DFT results

Calculations on Sr14Ge11N6 (space group Pmmn, No. 59) with r²SCAN+rVV10 yield a max. plasma freq. of 3.30 eV and a ratio of the largest to the intermediate principal plasma frequency of 2.5.
With r2SCAN, we obtain for Cs7RbSn4Br6Cl18 (space group Cmm2, No. 35) a formation energy from the elements of -1.70 eV/atom.
Calculations on CsTl2CuTiTe4 (space group P212121, No. 19) (temperature: 300) with Boltzmann equation in PET-MAD, on a structure that the potential relaxed and DFT didn't yield a relative coherence contribution to the lattice thermal conductivity at 300 K (BTE, machine-learned potential) of 50.14 %, a 4-phonon scattering normalised by total scattering for heat-transporting modes at 300 K (phonon Boltzmann equation, MLFF) of 15.8 %, a phonon mean free path at 50% cumulative lattice thermal conductivity at 300 K (BTE, machine-learning potential) of 8.5 nm, a lattice thermal conductivity along the a axis at 300 K from the Boltzmann transport equation with a machine learning interatomic potential of 0.16 W m-1 K-1, a BTE-calculated LTC along the b axis at 300 K using a machine-learning force field (MLFF) of 0.24 W m-1 K-1 and a c-axis κ_lat at 300 K from Boltzmann transport with a machine-learned force field of 0.17 W m-1 K-1.
Calculations on CaMgSn2Te4 (space group P4mm, No. 99) (temperature: 300, bands: hse06, carriers: holes, doping: 19) with AMSET without the carriers' screening of phonons (r²SCAN's bands fitted to HSE06's, with spin-orbit coupling) yield an AMSET-predicted Seebeck coefficient α at nh = 10¹⁹ cm⁻³ and T = 300 K of 209 μV K⁻¹.
Calculations on CaCl2O2 (space group P-3m1) with r²SCAN+rVV10 yield a crystal density of 2.50 g/cm^3, an E_hull (compound itself excluded from the hull) of 271 meV per atom and an atomization energy per atom of 3.55 eV/atom. In the lab, CaCl2O2 (phase not stated) shows a density of 2.35 g/cm³ (298 K).
With r2SCAN, we obtain for the Zr6N5(131) surface (space group C2/m, No. 12) a work function of 2.59 eV.
Calculations on CuTaO3 (space group R-3c, No. 167) with r²SCAN+U yield a cell volume per atom of 11.1 A^3/atom.
With r²SCAN+DMFT at 600 K with a fixed double counting, paramagnetic, with an assumed rate for phonons, we obtain for Fe3Co2NiSi2 (space group Amm2, No. 38) an electrical resistivity at 600 K from dynamical mean-field theory of 109 μΩ-cm.
Calculations on Cu2GaAlO4 (space group P-3m1, No. 164) with HSE06 yield a calculated band gap of 2.87 eV. When CuAl0.5Ga0.5O2 (alloy, R-3m) is measured, the band gap is 2.84 eV (optical absorption).
With r²SCAN, for the best-conducting or the mean polarisation, we obtain for In3GaBi4 (space group P-43m, No. 215) (remark: above a zero of ε1 at 0.84 eV that is too damped to count) a ħω_p of the lowest plasmon (most conductive polarisation or polarisation average) of 12.15 eV.
Calculations on NaCaCu2H6 (space group P4/mmm) with phonons alone in r²SCAN, at 300 K yield an electron mean free path λ at 300 K (r2SCAN, with any SOC correction) of 22.8 nm and a phonon contribution to the electrical resistivity at 300 K of 9.73 μΩ-cm.
With r2SCAN, we obtain for Cu4Si (space group P213) a B0 of 164 GPa.
Calculations on Rb2Sn2O3 (space group Pnma, No. 62) with r2SCAN yield a calculated band gap of 2.87 eV.
With r2SCAN, we obtain for MnCu3 (space group P63/mmc, No. 194) a formation energy from the elements of -0.01 eV/atom.
With first-order quasi-harmonic phonons in HSE06 (with r²SCAN's k-mesh correction), we obtain for TiNiB (space group Cmcm, No. 63) a HSE06 volume at 300 K including vibrational effects of 10.43 A^3/atom and a proportion of the positive thermal expansion contribution cancelled by negative-Grüneisen phonons at 300 K in HSE06 of 0.00 %.
With r2SCAN, we obtain for Ti3C2S (space group P63/mmc, No. 194) a net spin moment of 0.00 μ_B/atom.